Computed values

Ge5Si3C2 (Imm2), (100) surface, 5.4 Å film; r²SCAN (remark: doubtful: the cells may differ in a second way, such as a distortion that only some of them made, so their differences needn't come from the stated change); DOS near EF (about ±0.2 eV): 0.326 states/eV per atom
HfCo6Si6 (P6/mmm); r2SCAN+rVV10; average volume per atom: 12 Å³ per atom
FeAl5 (0 0 1) (Pmma), 13.9 Å film; GGA-PBEsol; work function: 4.3 eV
Hf5Nb3CN7 (Pm), neutral missing Nb atom (site 2 of 3), 32-atom cell; GGA-PBEsol; DOS near EF (about ±0.4 eV): 0.285 states/eV per atom
Sc2Se3 (P-3m1); HSE06+D3; average volume per atom: 25 Å³ per atom
NiTi2O5 (Cmcm); LDA+U; max. atomic spin moment ms: 1.699 Bohr magnetons
NbTe5 (Cmcm), neutral Nb interstitial, 36-atom cell, Nb-rich; rVV10; formation energy: 0.1 eV
InGeTe (R-3m), 2D form, 1 layer; optB86b-vdW (remark: doubtful: it includes the strain energy of another functional's geometry); E_form: -0.1 eV/atom
Sr2ZrTaO6 (Fm-3m); MACE-MPA-0 (machine-learned potential); Poisson's ratio from the Hill-averaged bulk and shear moduli: 0.306; longitudinal sound velocity vl (polycrystalline): 6.286 km s⁻¹; transverse wave speed cT in a polycrystalline solid: 3.326 km s⁻¹; elastic Debye temperature θD: 459.2 K
Au4Ag3Sn2 (0 0 1) (C2/m), 17.1 Å film; MS1 (remark: doubtful: it includes the strain energy of another functional's geometry); surface energy per unit area: 0.8 J/m2
SnGe14C (P3m1), neutral missing Ge atom (site 13 of 14), 48-atom cell; GGA-PBEsol; DOS near EF (about ±0.4 eV): 0.206 states/eV per atom
TaNbNi (Fmmm); PET-OMat-S (machine-learned potential); K0: 194 GPa
Li6S2Se (I4/mmm); DFT-LDA (remark: doubtful); CBM effective mass: 0.39 m₀
ZrCu6Ga6 (C2/m), neutral Ga antisite on the Cu site (site 1 of 2), 26-atom cell, from the pure elements; HSE (remark: doubtful: it includes the strain energy of another functional's geometry); formation energy: 0.6 eV
PtS (P42/m), substitutional Co impurity at the Pt site (site 3 of 3), 12.5% Co; WC; total spin magnetic moment of the cell: 0.991 Bohr magnetons; max. atomic spin moment ms: 0.943 Bohr magnetons
MgNbGa2 (P4/mmm), substitutional Cd impurity at the Mg site, 1 in 8; r²SCAN; substitutional energy: 0.6 eV
Sc3GaN4 (C2/c); GGA-PBEsol; CBM effective mass: 0.32 m₀
Cd2HgTe3 (Cc); N12-SX; calculated band gap: 0.9 eV
BaIr2B2 (I4/mmm); r²SCAN; unit-cell parameter a: 3.943 Å; unit-cell parameter c: 11.45 Å; vs lab value: a = 3.935 Å
La2Pt4AlSi3 (C222), substitutional Pb impurity at the Si site (4-fold site), 1 in 9; r2SCAN+rVV10; DOS near EF (about ±0.4 eV): 0.483 states/eV per atom
CsTlCu2Cl4 (I222), (100) surface, 11.1 Å film; HSE; calculated band gap: 4.3 eV
CdO (Pmmn), neutral missing Cd atom (site 1 of 2), 24-atom cell, Cd-rich; AM05 (remark: doubtful: it includes the strain energy of another functional's geometry); formation energy: 5.0 eV
Co3Cu4 (11-20) (R3m), 5.0 Å film; r2SCAN+rVV10 (remark: doubtful: it includes the strain energy of another functional's geometry); surface energy per unit area: 2.4 J/m2
Ag2ZnSiTe4 (I-4), substitutional Sb impurity at the Te site, 1 in 20; r²SCAN; calculated maximum bandgap in the neighbourhood of the Fermi energy: 0.942 eV; calculated electronic gap between occupied and empty levels: 0.000 eV
Ag2Al (P4/nmm), (100) surface, 7.1 Å film; MS-PBEl (remark: doubtful); DOS near EF (about ±0.2 eV): 0.390 states/eV per atom
alpha-TeO2 (P41212), Cr substituting for Te, 1 in 8; HSE (remark: doubtful: two programs disagree under PBEsol); max. atomic spin moment ms: 1.598 Bohr magnetons
V3Mo (Cmcm), (001) surface, 6.4 Å film; vdW-DF3-opt2 (remark: doubtful: it includes the strain energy of another functional's geometry); surface energy per unit area: 2.9 J/m2
Ca3Pd9B2Sn (P-3m1); r²SCAN; DOS near EF (about ±0.4 eV): 0.316 states/eV per atom
Hf3Zn2 (P4/mmm); optPBE-vdW (remark: doubtful: it includes the strain energy of another functional's geometry); E_form: -0.1 eV/atom
Pb6S2Se3Te (P-3m1), neutral S interstitial, 36-atom cell, from the pure elements; HSE; formation energy: 1.5 eV
fergusonite GdTaO4 (1 1 0) (C2/c), 14.4 Å film; GGA-PBEsol; max. atomic spin moment ms: 6.873 Bohr magnetons
Nb2Te (P4/nmm), neutral H interstitial, 24-atom cell; r2SCAN+D3(BJ); DOS near EF (about ±0.4 eV): 0.610 states/eV per atom